CrReO6 [P4mm], on the lattice of CrMoO6 by DFT-PBEsol => avg. NN distance rNN 1.730 angstrom, average of the 5 shortest interatomic distances from the Re site 1.825 angstrom
LaNiBN [P4/nmm], +0.8% biaxial strain in the (110) plane by DFT-PBEsol => lattice strain perpendicular to the (110) planes -0.594 %
orthorhombic NbMo [Cmmm, #65], (100) in-plane biaxial strain of -1.5% by DFT-PBEsol (remark: without LO-TO splitting) => highest Γ-point phonon frequency 267 cm⁻¹
monoclinic GeSiN2O [Cc, #9], (001) in-plane biaxial strain of +3% by DFT-PBE => lattice parameter along the a axis 9.487 angstrom, b 5.855 angstrom, lattice parameter c 4.987 angstrom, mass per unit volume 3.471 g/cm^3, avg. NN distance rNN 1.722 angstrom, shortest O nearest-neighbour distance 1.650 angstrom
monoclinic Zn2CdHgTe4 [Cm, #8] by PET-OMat-S (machine-learned potential) => shear modulus (VRH average) 17.15 GPa, Hill Young's modulus EH 44.68 GPa, Poisson's ratio from the Hill-averaged bulk and shear moduli 0.302, longitudinal wave speed cL in a polycrystal 3.171 km s⁻¹, aggregate shear-wave velocity VS 1.688 km s⁻¹, elastic Debye temperature θD 175.2 K
orthorhombic ZrS2 [Pca21, #29], +1.5% strain along [100], no Poisson relaxation by RPBE => directional harmonic mean hole mass ⟨1/mh*⟩⁻¹ 0.365 m0
I-AuBr, (001) in-plane biaxial strain of +3% by optB88-vdW => theoretical bandgap 1.6 eV
cubic perovskite BaZrO3, (001) in-plane biaxial strain of +0.75% by DFT (LDA) => volume per atom 15 Å³/atom [expt.: unstrained BaZrO3 (Pm-3m): volume 14.73 Å³/atom (diffraction)]
tetragonal CaPbTe2 [P4/mmm, #123], (001) in-plane biaxial strain of +1.6% by DFT-PBE => lowest optical phonon frequency at Γ (imaginary shown as negative) 16.84 cm⁻¹
AgInO3 [R3m] by CHGNet 0.3.0 (machine-learned potential) => lowest optical phonon frequency at Γ (imaginary shown as negative) 105.2 cm⁻¹
tetragonal RbGeBr2I [P4/mmm, #123], under 2 GPa pressure by DFT-PBEsol => volume per atom 33 Å³/atom
Bi2SeTe2, freestanding sheet by DFT-HSE06 => theoretical bandgap 1.4 eV
cubic Au4InSb [F-43m, #216], under 4 GPa pressure by DFT-PBEsol => theoretical bandgap 0.0 eV
Mo2VS4Se2, sheet by DFT-PBE (remark: doubtful: it includes the strain energy of another functional's geometry) => ΔHf -0.8 eV per atom
rhombohedral ordered Cd0.5Zn0.5Te [R3m, #160] by PET-OMat-S (machine-learned potential) => lowest optical phonon frequency at Γ (imaginary shown as negative) 33.27 cm⁻¹
monoclinic Al2S3 [Cc, #9] by DFT-PBEsol => lattice parameter along the a axis 11.16 angstrom, b 6.406 angstrom, lattice parameter c 6.976 angstrom, mass per unit volume 2.348 g/cm^3, avg. NN distance rNN 2.226 angstrom, conventional unit-cell parameter β 121.6 degrees [expt.: Al2S3 (wurtzite, P63mc): density 2.55 g/cm³]
monoclinic Li3V3NbO8 [C2/m, #12], (001) in-plane biaxial strain of -1.5% by DFT-PBEsol => mean density of states in a window of roughly ±0.4 eV centred on EF 0.455 states/eV per atom, spin polarization around the Fermi energy 10.73 %, largest on-site spin moment 1.370 μB, strain energy 4.023 meV atom⁻¹, mean in-plane stress σ∥ (positive = tensile) -4.076 GPa
MgMn3Cr4O12 [Im-3] by PBE+U => volume per atom 10 Å³/atom
GaAl2PAs2 [Cm] by AM05 => theoretical bandgap 1.4 eV
SnSi5C6 [C2], at 5 GPa by DFT (LDA) => CBM effective mass 0.29 m0
orthorhombic HfO2 [Pca21, #29], (010) in-plane biaxial strain of +0.8% by DFT-PBEsol => lattice parameter along the a axis 5.246 angstrom, b 4.969 angstrom, lattice parameter c 5.061 angstrom, mass per unit volume 10.60 g/cm^3, avg. NN distance rNN 2.055 angstrom, shortest O nearest-neighbour distance 2.025 angstrom [expt.: unstrained HfO2 (phase not stated): density 10.2 g/cm³]
trigonal GeBi2Sb2Te7 [P-3m1, #164], +3% strain along [11-20], no Poisson relaxation by HSE06@PBE (remark: doubtful: the step to a band edge, which was taken from another method's bands, may not hold here) => theoretical bandgap 0.4 eV
HfW2TiO8 [Cmmm], +0.5% uniaxial strain along [001] by DFT-r2SCAN => mean density of states in a window of roughly ±0.4 eV centred on EF 0.378 states/eV per atom, strain energy 0.283 meV atom⁻¹, uniaxial normal stress (compression negative) 1.708 GPa
trigonal PtSTe [P3m1, #156], under 1 GPa pressure by r²SCAN+D3(BJ) => mean density of states in a window of roughly ±0.2 eV centred on EF 0.223 states/eV per atom, ⟨vF⟩ 4.655 10⁵ m/s
Sb3AlAs4 [Pmm2] by SevenNet-l3i5 (machine-learned potential) => shear modulus (VRH average) 18.50 GPa, Hill Young's modulus EH 46.99 GPa, Poisson's ratio from the Hill-averaged bulk and shear moduli 0.270, longitudinal wave speed cL in a polycrystal 3.213 km s⁻¹, aggregate shear-wave velocity VS 1.804 km s⁻¹, elastic Debye temperature θD 203.7 K
GaSe, freestanding sheet by PW91 => ionization energy 5.9 eV
rhombohedral Y6ScGaN8 [R-3m, #166] by PET-OMAD-S (machine-learned potential) => volume per atom 13 Å³/atom
BiSb3Se3Te3 [R3m], +1.6% uniaxial strain along [100] by PBE+D3(BJ) => volume per atom 29 Å³/atom
Ni2GeSi [Pmn21] by DFT-PBEsol => lattice parameter along the a axis 3.362 angstrom, b 5.257 angstrom, lattice parameter c 5.642 angstrom, mass per unit volume 7.264 g/cm^3, avg. NN distance rNN 2.295 angstrom, shortest Si nearest-neighbour distance 2.256 angstrom
trigonal In5AlN6 [P31m, #157] by PET-OMat-S (machine-learned potential) => ΔHf -0.2 eV per atom
tetragonal KHg4As3 [P4/mmm, #123] by PET-OMat-S (machine-learned potential) (remark: doubtful: it relaxed to a cell whose proportions differ from the given one's by over 8%) => shear modulus (VRH average) 5.41 GPa, Hill Young's modulus EH 15.41 GPa, stiffness matrix element C11 41.48 GPa, stiffness matrix element C12 30.17 GPa, stiffness matrix element C13 30.22 GPa, stiffness matrix element C33 42.03 GPa
2H-WSe2 [P63/mmc], +1.2% biaxial strain in the (0001) plane by GFN1-xTB (tight binding) => theoretical bandgap 1.4 eV [expt.: unstrained WSe2 (layer-type, P63/mmc): band gap 1.2 eV]